Computed values

| crystal | symmetry | case | expt. | method | volume [Å³/atom] |
|---|---|---|---|---|---|
| Ti3S2Te4 | #156 | - | - | rVV10 | 25 |
| NiCuS2 | P-4m2 | - | - | rVV10 | 18 |
| WIr | #141 | - | WIr (Pmma): volume = 14.78 Å³/atom (diffraction) | r²SCAN | 15 |
| Rb2BaThSe4 | #10 | - | - | r²SCAN | 36 |
| NbRuPdCu | Pmmm | - | - | TM | 14 |
| Ba2SrInN | P4/mmm | - | - | MACE-MPA-0 (machine-learned potential) | 34 |
| ordered SnS1.5Te0.5 | #164 | +0.5% isotropic strain within the (0001) plane | - | r²SCAN+rVV10+SOC | 26 |
| Sr4SbPBr2 | #119 | - | - | optB88-vdW | 34 |
| AlPS4 (aluminum thiophosphate) | #23 | - | AlPS4 (P222): volume = 23.99 Å³/atom (diffraction) | PET-OMat-S+D3(BJ) (machine-learned potential) | 24 |
| In3AlNAs3 | Cm | - | - | PBEsol | 23 |
| Ag3P11 | #8 | - | volume = 20.31 Å³/atom (diffraction) | PET-OMat-S (machine-learned potential) | 21 |
| Cd2AgZn | #99 | - | - | PBEsol | 18 |
| TaV2C2 | #166 | - | - | r²SCAN+SOC | 11 |
| K2TeO4 | I-42m | - | K2TeO4 (Pnma): volume = 18.52 Å³/atom (diffraction) | SevenNet-0+D3(BJ) (machine-learned potential) | 26 |
| Cd3ZnS3Te | #160 | - | - | r²SCAN+rVV10 | 26 |
| SiS2 (silicon disulfide) | #137 | - | SiS2 (I-42d): volume = 21.34 Å³/atom (diffraction) | PET-OMAD-S+D3(BJ) (machine-learned potential) | 19 |
| ordered Ta1.5Nb1.5Pt | #155 | - | - | SevenNet-0 (machine-learned potential) | 18 |
| HgZn2SeTe2 | #3 | - | - | HISS | 26 |
| LaAlS2 | #11 | - | - | TPSS | 22 |
| AgIF6 | #225 | - | - | LDA | 20 |
| Ge3As4 | #227 | - | - | LAK | 23 |
| Y3Pd2Cu | #123 | - | - | r²SCAN+SOC | 21 |
| NiPt | #221 | - | - | r²SCAN | 13 |
| ZrCuAl5 | #123 | - | - | r²SCAN-L | 16 |
| SrCa5O6 | #12 | -1.5% isotropic strain within the (001) plane | - | rigid-ion Morse (force field) | 14 |
| Li2PtS2 | #36 | - | - | r²SCAN+SOC | 17 |
| TiV2Co6Sn3 | #71 | 8 GPa | - | PET-OMat-S (machine-learned potential) | 13 |
| LaBiO2Te | #107 | - | - | r²SCAN | 21 |
| Ru2Ge | #71 | - | - | r²SCAN+SOC | 14 |
| Y3Au2 | Cmmm | - | Y3Au2 (P4/mbm): volume = 25.38 Å³/atom (293 K, diffraction) | PBEsol | 26 |
| WMo2S5Te | #156 | - | - | r²SCAN+D3(BJ) | 19 |
| AlIn3Ge2S2 | C2 | - | - | r²SCAN | 26 |